Computed values

compound  space group  method  remark  result  experimental value
FeScAlVN<sub>4</sub>  R3m  r2SCAN  the magnetic order is undecided  largest atomic moment 3.09 μB; magnetisation 0.00 T; size of the spin polarisation at Fermi level 0.00 %; lead of parallel spins over the best other order -85 meV per magnetic atom  -
Fe<sub>3</sub>Co<sub>2</sub>Al<sub>3</sub>  R3m  r2SCAN  -  largest atomic moment 2.89 μB; magnetisation 0.00 T; size of the spin polarisation at Fermi level 0.00 %; lead of parallel spins over the best other order -27 meV per magnetic atom  -
Ti<sub>10</sub>Cr<sub>2</sub>Mn<sub>5</sub>C<sub>2</sub>  I4/mmm  r2SCAN  the magnetic order is undecided  largest atomic moment 2.67 μB; magnetisation 0.00 T; size of the spin polarisation at Fermi level 0.00 %; lead of parallel spins over the best other order -2 meV per magnetic atom  -
V2GaSn  P4/mmm  r2SCAN  -  largest atomic moment 2.43 μB; lead of parallel spins over the best other order -289 meV per magnetic atom  -
V3O4  I41md  r2SCAN+U  -  largest atomic moment 1.81 μB; magnetisation 0.00 T; lead of parallel spins over the best other order -68.4 meV per magnetic atom  -
Bi<sub>2</sub>FePdO<sub>6</sub>  Pc  r2SCAN+U+rVV10  -  largest atomic moment 3.84 μB; magnetisation 0.00 T; lead of parallel spins over the best other order -62.6 meV per magnetic atom  -
Ac4Mn3AlSi4B12  C222  r2SCAN  -  largest atomic moment 3.56 μB; magnetisation 0.00 T; size of the spin polarisation at Fermi level 0.00 %; lead of parallel spins over the best other order -107 meV per magnetic atom  -
VPdCuP<sub>2</sub>  P-4m2  r2SCAN+rVV10  the magnetic order is undecided  largest atomic moment 1.02 μB; magnetisation 0.00 T; size of the spin polarisation at Fermi level 0.00 %; lead of parallel spins over the best other order -4 meV per magnetic atom  -
AgV2O5  C2/m  r2SCAN+U  the magnetic order is undecided  largest atomic moment 0.65 μB; magnetisation 0.12 T; lead of parallel spins over the best other order 0.0 meV per magnetic atom  -
CuMgOF2  P1  r2SCAN  -  largest atomic moment 0.61 μB; magnetisation 0.00 T; lead of parallel spins over the best other order -47 meV per magnetic atom  -
Cu2Ni5O8  P4/mnc  r2SCAN+U  -  largest atomic moment 1.66 μB; magnetisation 0.00 T; lead of parallel spins over the best other order -87 meV per magnetic atom  -
RuV<sub>2</sub>O<sub>5</sub>  P1  r2SCAN+U  -  largest atomic moment 1.44 μB; magnetisation 0.28 T; size of the spin polarisation at Fermi level 100 %; lead of parallel spins over the best other order -10 meV per magnetic atom  -
rocksalt VH  Fm-3m  r2SCAN  -  largest atomic moment 0.10 μB; magnetisation 0.10 T; size of the spin polarisation at Fermi level 8 %  -
CrN  P6<sub>3</sub>/mmc  r2SCAN  -  largest atomic moment 2.19 μB; magnetisation 0.00 T; lead of parallel spins over the best other order -422 meV per magnetic atom  CrN (orthorhombic antiferromagnetic, Pnma): ordered moment 2.36 μB (for Cr, neutron diffraction)
NiGaSe<sub>2</sub>  I-42d  rev-vdW-DF2  the magnetic order is undecided  largest atomic moment 0.37 μB; magnetisation 0.07 T; size of the spin polarisation at Fermi level 14 %; lead of parallel spins over the best other order 5 meV per magnetic atom  -
Na<sub>2</sub>V<sub>3</sub>O<sub>7</sub>  C2/m  r2SCAN  -  largest atomic moment 0.72 μB; magnetisation 0.00 T; lead of parallel spins over the best other order -29 meV per magnetic atom  -
Nb6Mn6ZnGaSi4  C2/m  r2SCAN  -  largest atomic moment 2.85 μB; magnetisation 0.00 T; size of the spin polarisation at Fermi level 0.00 %; lead of parallel spins over the best other order -114 meV per magnetic atom  -
NiAuTe  P4/nmm  r2SCAN+rVV10  -  largest atomic moment 0.49 μB; magnetisation 0.10 T; size of the spin polarisation at Fermi level 14 %; lead of parallel spins over the best other order 8 meV per magnetic atom  -
Na<sub>2</sub>Ni<sub>3</sub>Mn<sub>2</sub>Sn<sub>2</sub>O<sub>10</sub>  P-1  r2SCAN  -  largest atomic moment 4.17 μB; magnetisation 0.00 T; lead of parallel spins over the best other order -70 meV per magnetic atom  -
Mg2Cr5C3  P21/m  r2SCAN  -  largest atomic moment 2.13 μB; magnetisation 0.00 T; size of the spin polarisation at Fermi level 0.00 %  -
CaV<sub>5</sub>O<sub>7</sub>  P2<sub>1</sub>  r2SCAN+U  -  largest atomic moment 2.10 μB; magnetisation 0.00 T; lead of parallel spins over the best other order -162 meV per magnetic atom  -
BeMnO<sub>2</sub>  P3<sub>1</sub>21  r2SCAN+U  -  largest atomic moment 4.17 μB; magnetisation 0.00 T; lead of parallel spins over the best other order -37 meV per magnetic atom  -
Sc<sub>3</sub>TiMnP<sub>5</sub>  P4/nmm  r2SCAN+rVV10  the magnetic order is undecided  largest atomic moment 3.93 μB; magnetisation 0.25 T; size of the spin polarisation at Fermi level 39 %; lead of parallel spins over the best other order 1 meV per magnetic atom  -
CoTa<sub>2</sub>S<sub>6</sub>  P-1  r2SCAN+rVV10  -  largest atomic moment 1.04 μB; magnetisation 0.00 T; lead of parallel spins over the best other order -5 meV per magnetic atom  -